Q: What does DFT (PBEsol) give for K2SnHfSe4 (P2/m) (+1.12% shear strain between [100] and [010]) (remark: without LO-TO splitting)?
A: The highest optical phonon frequency at Γ is 181 1/cm.

Task: estimate the RPA@r2SCAN result for cubic CuNiAs (F-43m, #216).
Answer: heat of formation -0.1 eV per atom

In experiments on BeBr2 (Ibam), the volume is 26.77 Å³/atom (diffraction).
Task: estimate the r2SCAN+D3(BJ) result for SiS2-type beryllium dibromide.
Answer: volume 26 A^3/atom

Q: What does HISS give for tetragonal Mo3TiNb4 (P4/mmm, #123)?
A: The density of states within about 0.2 eV of the Fermi energy is 0.830 states/eV per atom.